First-principles data

According to PBE, ordered Ge0.25Si0.75 (No. 8) has a lattice constant a of 10.89 angstrom, a b-axis lattice constant of 3.911 angstrom and a c-axis lattice parameter of 12.91 angstrom.
According to HSE06, iron on the zinc site (FeZn) (site 1 of 3) in Zn3TeO6 (No. 146) (x_Fe = 8.33%) (remark: doubtful) has a calculated widest gap in the density of states around EF of 1.646 eV.
When SrSi2 (P4132) is measured, the volume is 23.26 Å³/atom (diffraction). According to PBE, alpha-SrSi2 has a volume of 23.5 Å³ per atom.
According to PBE+D3(BJ), the CuZnAl4(100) surface (No. 97) (t_film = 9.1 Å) has a work function of 4.19 eV.
According to HSE06, the ordered K0.5Na0.5H(110) surface (No. 123) (t_film = 12.8 Å) has a VBM depth below vacuum of 4.34 eV.
According to TPSS, titanium on the hafnium site (TiHf) (next to 1 C and 5 N) in Hf2ZrCN2 (No. 107) (x_Ti = 25%) has a DOS within ~0.4 eV of EF of 0.285 states/eV per atom.
At the rVV10 level, a sheet of BN (No. 187) (1L) shows a cleavage energy of 0.42 J/m2.
According to SevenNet-l3i5 (machine-learned potential), Al substituting for Si (site 1 of 2) in Ge2Si (P3m1) (under +4.5% of biaxial strain in the (0001) plane ({111} on the underlying cubic axes), 1 in 8) has an energy of substitution of -0.09 eV.